With DFT-HSE06, we obtain for CaSr3Pd (I4mm) a volume of 44.6 Å³/atom.

Calculations on tetragonal SrAu$_2$Ga$_2$ (P4/nmm) (3 GPa) with DFT-r2SCAN yield a volume of 20.6 Å³/atom.

Calculations on rhombohedral MgSnS$_3$ (R$\bar{3}$) with r2SCAN+D3(BJ) yield a volume of 20.7 Å³/atom.

Calculations on NiAs-type BaO (P63/mmc) with PET-OMAD-S (machine-learned potential) yield a volume of 20.1 Å³/atom.

Calculations on Sb3AsS3 (R-3m) (-0.75% biaxial strain in the (0001) plane) with r2SCAN+D3(BJ) yield a volume of 24.9 Å³/atom.

With non-SCC DFTB (tight binding), we obtain for cubic SiO$_2$ (Fd$\bar{3}$m) (ε_[111] = +3%, uniaxial) a volume of 16.4 Å³/atom. Measurements on unstrained SiO2 (Fd-3m) find a volume of 15.04 Å³/atom (diffraction).

With DFT-PBEsol, we obtain for monoclinic BaAl$_4$O$_7$ (C2/c) (ε_[001] = +1.2%, uniaxial) a volume of 13.9 Å³/atom.

With SOGGA11, we obtain for Mn2Co3Au3 (Pmmm) a volume of 14.4 Å³/atom.

Calculations on orthorhombic Hf$_2$Co$_4$MgZn (Amm2) with DFT-HSE06 yield a volume of 13.7 Å³/atom.

With DFT-r2SCAN, we obtain for monoclinic Co$_2$Al$_3$Ni$_3$ (Pm) a volume of 11.6 Å³/atom.

Calculations on Ba2SnTiO6 (Fm-3m) (-3% uniaxial strain along [110]) with PET-MAD-S 1.6 (machine-learned potential) yield a volume of 13.2 Å³/atom.

Calculations on trigonal ordered Cd$_{0.5}$Zn$_{0.5}$O (P3m1) (ε_[1$\bar{1}$00] = -1%, uniaxial) with MACE-MPA-0 (machine-learned potential) yield a volume of 14.6 Å³/atom.

Calculations on Y6AsS4 (Cmcm) with SevenNet-l3i5 (machine-learned potential) yield a volume of 22.8 Å³/atom.

Calculations on UReB3 (P63/mmc) (+1.6% uniaxial strain along [11-20]) with DFT-HSE06 yield a volume of 11.2 Å³/atom. When unstrained UReB3 (P63/mmc) is measured, the volume is 11.40 Å³/atom (diffraction).

With HISS, we obtain for tetragonal V$_2$CrMo (P4/mmm) a volume of 13.0 Å³/atom.

With r2SCAN+rVV10, we obtain for orthorhombic NbWTa$_2$Te$_8$ (Pmm2) a volume of 27.1 Å³/atom.

With DFT-PBEsol, we obtain for orthorhombic Cr$_3$Au$_5$ (Cmmm) ((001)-plane biaxial strain: -3%) (remark: not the ground state) a volume of 15.9 Å³/atom.

Calculations on hexagonal Zr$_6$CrAs$_2$ (P$\bar{6}$2m) (10 GPa) with DFT-PBEsol yield a volume of 17.7 Å³/atom.

Calculations on tetragonal Na$_5$PO$_4$Te (P4/nmm) with DFT-r2SCAN yield a volume of 18.9 Å³/atom.

With DFT-PBEsol, we obtain for hexagonal NbCo$_3$Ge$_2$ (P6$_3$/mmc) a volume of 12.4 Å³/atom.

With MACE-MPA-0 (machine-learned potential), we obtain for trigonal MgZn$_2$O$_3$ (P$\bar{3}$m1) a volume of 10.0 Å³/atom.

With MACE-MPA-0 (machine-learned potential), we obtain for orthorhombic La$_2$CuN$_3$ (Immm) ((100)-plane biaxial strain: -1.2%) a volume of 14.9 Å³/atom.

With DFT-PBEsol, we obtain for rhombohedral Al$_6$NAs$_5$ (R3) a volume of 20.1 Å³/atom.

With DFT-HSE06, we obtain for trigonal Zr$_6$C (P$\bar{3}$1m) a volume of 21.2 Å³/atom.

Calculations on NbTe (P63/mmc) (+2% biaxial strain in the (11-20) plane) with DFT-r2SCAN yield a volume of 24.0 Å³/atom.

With MS-PBEl, we obtain for Cu2Ag (P63/mmc) a volume of 13.7 Å³/atom.

With DFT-r2SCAN, we obtain for hexagonal Mg$_2$Ga (P$\bar{6}$2c) (2 GPa) a volume of 19.2 Å³/atom. In experiments on Mg2Ga (P-62c) at ambient pressure, the volume is 20.15 Å³/atom (diffraction).

With HISS, we obtain for tetragonal MnFe$_4$Al$_3$ (P4/mmm) (ε_[001] = -1%, uniaxial) (remark: doubtful: it relaxed to a cell whose proportions differ from the given one's by over 8%) a volume of 14.2 Å³/atom.

With rev-vdW-DF2, we obtain for trigonal W$_2$Mo$_2$S$_5$Te$_3$ (P3m1) a volume of 20.4 Å³/atom.

Calculations on monoclinic Na$_3$TaF$_8$ (C2/c) (4 GPa) with PET-OMat-S+D3(BJ) (machine-learned potential) yield a volume of 11.6 Å³/atom. In the lab, Na3TaF8 (C2/c) at ambient pressure shows a volume of 12.42 Å³/atom (diffraction).

Calculations on orthorhombic FeCoPt$_2$ (Pmmm) with EAM (force field) yield a volume of 12.8 Å³/atom.

Calculations on kesterite copper zinc germanium sulfide with DFT-PBEsol yield a volume of 18.3 Å³/atom.